Li2AgSn [F-43m, #216] by WC -> volume 17 Å3/atom [measured: volume 17.58 Å³/atom (diffraction)]
Mg3Sb2 [P-3m1] by rSCAN -> volume 26 Å3/atom [measured: volume 26.18 Å³/atom (diffraction)]
wurtzite zinc sulphide [P63mc, #186], -0.5% uniaxial strain along [0001] by GGA-PBEsol -> volume 19 Å3/atom [measured: unstrained ZnS (P63mc): volume 19.81 Å³/atom (diffraction)]
TlBiS2 [R-3m] by r²SCAN -> volume 27 Å3/atom [measured: volume 26.59 Å³/atom (295 K, diffraction)]
alpha-titanium, at 4.5 GPa by GGA-PBEsol -> volume 16 Å3/atom [measured: Ti (P63/mmc) at ambient pressure: volume 17.66 Å³/atom (diffraction)]
B1 titanium carbide, at 9 GPa by r²SCAN -> volume 10 Å3/atom [measured: TiC (Fm-3m) at ambient pressure: volume 10.13 Å³/atom (diffraction)]
perovskite Ti3AlC by optB88-vdW -> volume 15 Å3/atom
nickeline (NiAs) [P63/mmc], at 4 GPa by PET-OMAD-S (machine-learned potential) -> volume 14 Å3/atom [measured: NiAs (P63/mmc) at ambient pressure: volume 14.07 Å³/atom (diffraction)]
MoNiAl2 [Fm-3m] by r²SCAN -> volume 13 Å3/atom
ferroelectric sodium nitrite, -0.5% biaxial strain in the (010) plane by LDA -> volume 12 Å3/atom [measured: unstrained NaNO2 (Imm2): volume 13.00 Å³/atom (30 K, diffraction)]
zinc-blende cadmium sulphide [F-43m, #216], +2.25% biaxial strain in the (110) plane by Stillinger-Weber (force field) -> volume 26 Å3/atom [measured: unstrained CdS (F-43m): volume 24.81 Å³/atom (diffraction)]
WC-type vanadium nitride [P-6m2, #187] by PET-OMAD-S (machine-learned potential) -> volume 8 Å3/atom [measured: VN (Fm-3m): volume 8.77 Å³/atom (diffraction)]
beta-LiAl [Fd-3m], at 10 GPa by LDA -> volume 13 Å3/atom
ZnO (zinc oxide) [F-43m, #216], +0.75% biaxial strain in the (001) plane by RPBE -> volume 13 Å3/atom [measured: unstrained ZnO (P63mc): volume 11.90 Å³/atom (298 K, diffraction)]
SnSi3 [P3m1, #156], -0.8% biaxial strain in the (0001) plane by GGA-PBEsol -> volume 23 Å3/atom
AuGa2 [Fm-3m, #225], -2.4% uniaxial strain along [001] by CHGNet 0.3.0 (machine-learned potential) -> volume 20 Å3/atom [measured: unstrained AuGa2 (Fm-3m): volume 18.57 Å³/atom (diffraction)]
A15 V3Sb by GGA-PBE -> volume 15 Å3/atom [measured: volume 15.07 Å³/atom (diffraction)]
MoTiN2 [R3m] by PET-MAD-S 1.6 (machine-learned potential) -> volume 12 Å3/atom
TaNbMo2 [Cmm2, #35] by PET-OMAD-S (machine-learned potential) -> volume 16 Å3/atom
Cd2SSe [P-4m2, #115], +2% uniaxial strain along [001] by rev-vdW-DF2 -> volume 28 Å3/atom
Cu3Au-type Pt3Zn by PET-OMat-S (machine-learned potential) -> volume 15 Å3/atom [measured: volume 14.75 Å³/atom (diffraction)]
rock-salt sodium bromide [Fm-3m, #225] by GGA-PBE -> volume 27 Å3/atom [measured: volume 26.64 Å³/atom (diffraction)]
MgCdSe2 [P-4m2] by PET-MAD-S 1.6 (machine-learned potential) -> volume 27 Å3/atom
phi-AgIn2 [I4/mcm, #140], at 4 GPa by revPBE -> volume 22 Å3/atom [measured: AgIn2 (I4/mcm) at ambient pressure: volume 22.17 Å³/atom (diffraction)]